Computed values

formula  symmetry  case  method  result  experiment
potassium metatantalate (KTaO3)  Pm-3m  +1% equibiaxial strain in (001)  HSE06@PBE  computed lowest direct band-gap energy E_dir 4.504 eV  unstrained KTaO3 (Pm-3m): smallest direct gap = 4.35 eV (single crystal, spectroscopic ellipsometry)
wurtzite carborundum  -  uniaxial [0001] strain of -1.2%  DFT (PBEsol)  avg. transverse strain εT 0.117 %  -
zinc-blende InP  F-43m  +1.5% uniaxial strain along [001]  DFT (LDA)  E_strain 1.042 meV per atom; uniaxial stress (+ tensile, − compressive) 0.942 GPa  -
digallium trisulfide (Ga2S3)  C2/m  -  HSE06@PBE  computed lowest direct band-gap energy E_dir 1.500 eV  Ga2S3 (Cc): band gap = 2.8 eV